Calculated properties

* trigonal Ba3Bi2TeO9 in No. 165: optB88-vdW ΔH_f -2.15 eV per atom
* tetragonal Ca2MgSi2O7 in No. 113: revTPSS ΔH_f -3.02 eV per atom [experimental value: formation enthalpy -3875.2 kJ/mol (298 K)]
* cubic CeRh3 in No. 221: r²SCAN-L ΔH_f -0.63 eV per atom
* fluorite-type HgF2: vdW-DF2 ΔH_f -1.49 eV per atom [experimental value: formation enthalpy -422.6 kJ/mol (cubic, 298 K)]
* monoclinic Pb2Nb2O3(SeO3)4 in No. 15: DFT (r2SCAN) ΔH_f -1.58 eV per atom
* CsCdInTe3 in C2/c: revPBE ΔH_f -0.69 eV per atom
* NaCl-type ThN, r2SCAN-optimized structure: RPA ΔH_f -1.50 eV per atom [experimental value: formation enthalpy -379 kJ/mol (298.15 K, derived from the decomposition pressure of Th3N4)]
* α-quartz-type GaAsO4 in P3121: optB86b-vdW ΔH_f -1.57 eV per atom [experimental value: formation enthalpy -240.6 kcal/mol, or -1.739 eV/atom (298 K)]